Sc2S (space group P4/nmm, no. 129), (101) surface, film thickness 10.1 Å
functional: HSE06
calculated electronic band gap: 0.00 eV

ordered Y2Si0.5Ge0.5S (space group I-4m2, no. 119)
functional: r²SCAN
formation energy from the elements: -1.70 eV per atom

SrCrMn2F8 (space group Cmmm), (100) surface, 10.5 Å film
functional: r2SCAN+rVV10
remark: not the ground state
largest single-site spin moment (m_max): 4.422 Bohr magnetons

SrAg2SeTe (space group P3m1, no. 156), (11-20) surface, film thickness 6.8 Å
functional: MACE-MPA-0 (machine-learned potential)
surface formation energy: 0.36 J/m²

Rh2P2SeS (space group P21)
functional: BEEF-vdW
absorption edge at α = 10 μm⁻¹: 1.615 eV
reflectance at 589 nm: 53.71 %
RI at 589 nm: 5.421
k at 589 nm: 2.369
RI at 193 nm: 1.272
k at 193 nm: 1.942

epsilon-indium monoselenide, Mg_Se defect (site 1 of 2), substitution level 1/16
functional: HSE06
calculated maximum bandgap in the neighbourhood of the Fermi energy: 0.571 eV
calculated E_LUMO − E_HOMO: 0.000 eV
measured: undoped InSe (P-6m2): band gap 1.31 eV (4 K, near-band-edge photoluminescence peak)

hexagonal InGaO3 (space group P6_3/mmc, no. 194), Re_Ga defect, substitution level 1/6
functional: PBEsol+SOC
remark: doubtful: the moment doesn't fit the electron count, so bands are partly filled on this k-mesh
cell spin magnetic moment: 3.364 Bohr magnetons
largest single-site spin moment (m_max): 2.335 Bohr magnetons
maximum on-site orbital magnetic moment (absolute value): 0.091 Bohr magnetons

KBiSe2 (space group R3m)
functional: MACE-MPA-0 (machine-learned potential)
atomic volume: 31.6 A^3/atom
measured: KBiSe2 (R-3m): volume 30.22 Å³/atom (298 K, diffraction)

BaCdSeSO8 (space group P1)
functional: r²SCAN
calculated density: 4.790 g/cc
mean nearest-neighbour distance: 1.744 angstrom
average distance from S to its 4 nearest neighbors: 1.480 angstrom
average distance from Se to its 4 nearest neighbors: 1.655 angstrom

CsCaBr3 (space group Cmcm), (110) surface, 12.4 Å film
functional: PBEsol
surface formation energy: 0.24 J/m²

ordered Sn0.75Ge0.25SSe (space group P2/m, no. 10), Te_S defect (next to 3 Sn), substitution level 1/8
functional: TASK
calculated maximum bandgap in the neighbourhood of the Fermi energy: 0.912 eV
calculated E_LUMO − E_HOMO: 0.912 eV

Cs2PbCl2At2 (space group I4/mmm, no. 139), (100) surface, film thickness 14.1 Å
functional: r²SCAN
surface formation energy: 0.15 J/m²

La4Cu4O4SSe3 (space group P4mm), neutral Se vacancy (site 2 of 2), 32-atom cell
functional: HSE06
average nearest-neighbor outward relaxation at the defect site: -0.270 angstrom
largest atomic shift in the host crystal: 0.279 angstrom

CdSnS2 (space group P6_3mc, no. 186)
functional: r²SCAN
calculated electronic band gap: 1.15 eV

ordered InGaS1.5Te1.5, Se_S defect (site 1 of 3) in a sheet, substitution level 1/6
functional: PBEsol
ΔE_sub: 0.13 eV

ordered InGa0.5Al0.5S3 (space group C2/c, no. 15)
functional: r2SCAN+rVV10
formation energy from the elements: -0.92 eV per atom